Simulation summary

Compound  Method  Width of each of Ce³⁺'s two emission bands at 300 K [meV]
matlockite-type calcium fluorobromide  a calculation of Ce³⁺'s light (PBEsol ΔSCF and a learned potential's force constants)  191